Sn7Pd5 (space group #107), uniaxially strained by -3% along [100] by r²SCAN => lowest q = 0 optical phonon frequency ν_opt (minus sign if imaginary) 54.09 cm⁻¹
AlCuPtTi (space group #216) by AM05 => cell volume per atom 14.1 Å3/atom
Ba6Te2S3Se (space group #5) by r2SCAN+D4 (remark: doubtful: it includes the strain energy of another functional's geometry) => enthalpy of formation -2.31 eV atom⁻¹
WSi (space group #198), in the unit cell of CrSi by HSE12s (remark: without LO-TO splitting) => highest Γ-point phonon frequency 604 cm⁻¹
Cu2Rb2SSe (space group #38), in the unit cell of Cs2Cu2SSe by HSE06 => calculated minimum vertical band gap 2.530 eV
Ga3PtLa2 (space group #44) by PET-OMAD-S (machine-learned potential) => lowest q = 0 optical phonon frequency ν_opt (minus sign if imaginary) 20.32 cm⁻¹
cubic BaFeO3 (space group Pm-3m), +2.4% biaxial strain in the (111) plane by LDA => electronic density of states near the Fermi level (within about 0.2 eV) 0.249 states/eV per atom, near-EF spin polarization -27.86 %, largest on-site spin moment 2.706 μB, energy relative to the unstrained structure 15.04 meV/atom, average of the two in-plane principal stresses (tension taken as positive) 8.779 GPa
RbSe (space group #71) by LDA (remark: doubtful: it includes the strain energy of another functional's geometry) => enthalpy of formation -0.89 eV atom⁻¹
ErPtBi (space group F-43m), -2% biaxial strain in the (001) plane by HSE06 => electronic density of states near the Fermi level (within about 0.2 eV) 0.024 states/eV per atom, near-EF spin polarization -9.49 %, largest on-site spin moment 3.020 μB
Cu2PtLa (space group #160), in the unit cell of LaNiCu2 by r²SCAN => electronic density of states near the Fermi level (within about 0.2 eV) 0.395 states/eV per atom, average electron speed at the Fermi level 4.818 10⁵ m/s
Mg2AgCa3 (space group #123) by GGA-PBEsol => electronic density of states near the Fermi level (within about 0.2 eV) 0.843 states/eV per atom, shear modulus (VRH average) 14.01 GPa, Young's modulus E in the Hill approximation 36.39 GPa, c11 45.74 GPa, c12 20.97 GPa, c13 26.44 GPa
AlGaAsSb (space group #26) by GGA-PBEsol => calculated energy band gap 0.15 eV
CsIrS2 (space group R-3m) by MACE-MPA-0 (machine-learned potential) => cell volume per atom 26.8 Å3/atom
MoCoF6 (space group #148) by LDA (remark: not the ground state; doubtful: it relaxed to a cell whose proportions differ from the given one's by over 8%) => net spin moment 0.12 μB per atom
Al4NAs2Sb (space group #82) by HSEsol+SOC => cell volume per atom 19.8 Å3/atom
yttrium hypocarbide electride, +1.6% biaxial (0001) strain at constant perpendicular cell length by PET-OMAD-S (machine-learned potential) (remark: without LO-TO splitting) => highest Γ-point phonon frequency 391 cm⁻¹
Cu (copper), uniaxially strained by +2% along [110], zero transverse strain by HISS => calculated energy band gap 0.00 eV; vs observed: unstrained Cu (Fm-3m): band gap 0 eV (a metal, no gap)
2H-gold by r²SCAN => aggregate shear-wave velocity VS 1.135 km s⁻¹, ΘD (elastic) 147.5 K; vs observed: Au (Fm-3m): transverse speed of sound 1220 m/s; Au (fcc, Fm-3m): Debye temperature 165 K
Cu2BeSiS4 (space group #121) by HSE06 => calculated energy band gap 2.78 eV
W3Ta (space group #71), -2% isotropic strain within the (001) plane by HISS => electronic density of states near the Fermi level (within about 0.2 eV) 0.280 states/eV per atom, average electron speed at the Fermi level 8.709 10⁵ m/s, energy relative to the unstrained structure 21.04 meV/atom, average of the two in-plane principal stresses (tension taken as positive) -10.84 GPa
Pt2GeSi (space group Cm) by rSCAN (remark: doubtful) => average electron speed at the Fermi level 11.04 10⁵ m/s
CaKSb (space group #194) by r²SCAN => hole effective mass (harmonic mean over directions) 0.183 m0
TaAu3 (space group I4/mmm) by SCAN => cell volume per atom 16.8 Å3/atom
D022 Ni3Mo (space group #139) by MACE-MPA-0 (machine-learned potential) => lowest q = 0 optical phonon frequency ν_opt (minus sign if imaginary) 164.3 cm⁻¹